First-principles data

Y4PO4Cl (C2/m)
functional: GGA-PBE
cell volume per atom: 18 A^3/atom

GaInO3 (R-3), -2.4% axial strain in the [1-100] direction
functional: LAK
computed smallest direct gap: 2.568 eV
expt.: unstrained GaInO3 (β-Ga2O3 type, C2/m): band gap 3.3 eV (approximate)

NiO, two-dimensional (2D) nanosheet, in-plane uniaxial ε = -0.8%, ⊥ shortest lattice translation
functional: CHGNet 0.3.0 (machine-learned potential)
energy relative to the unstrained structure: 0.204 meV per atom
uniaxial stress (tension positive): -0.477 N/m

CsCl-type TlI (Pm-3m)
functional: rev-vdW-DF2
Voigt–Reuss–Hill shear modulus: 9.70 GPa
Young's modulus (Voigt–Reuss–Hill average): 25.22 GPa
relative total energy (Cmcm phase taken as zero): 8.31 meV per atom
Hill-averaged Poisson ratio: 0.299
aggregate compressional wave velocity VP: 2.137 km/s

WSnS3Te (P3m1)
functional: r2SCAN+D3(BJ)
cell volume per atom: 22 A^3/atom

SiC4 (R3m), +2% equibiaxial strain in (0001), other strain components zero
functional: MACE-MPA-0 (machine-learned potential)
energy relative to the unstrained structure: 13.42 meV per atom
average in-plane stress (tensile positive): 13.64 GPa

face-centered cubic W
functional: PW91
computed electronic band gap: 0.0 eV
expt.: W (Im-3m): band gap 0 eV (a metal, no gap)

AlScSi2O7 (C2)
functional: MACE-MPA-0 (machine-learned potential)
bulk elastic modulus: 167 GPa

Ti2LaKO6 (Amm2)
functional: GGA-PBE
formation enthalpy: -3.1 eV/atom

LaYO3 (P3m1), +2% uniaxial strain along [0001]
functional: GGA-PBEsol
energy relative to the unstrained structure: 1.751 meV per atom
uniaxial stress σ (positive in tension): 2.087 GPa

YVO3 (Pm-3m)
functional: PET-OMat-S (machine-learned potential)
cell volume per atom: 12 A^3/atom
expt.: YVO3 (Pnma): volume 11.14 Å³/atom (diffraction)

IrCo2Si6 (P-3m1)
functional: GGA-PBEsol
density of states within about 0.2 eV of the Fermi energy: 0.320 states/eV per atom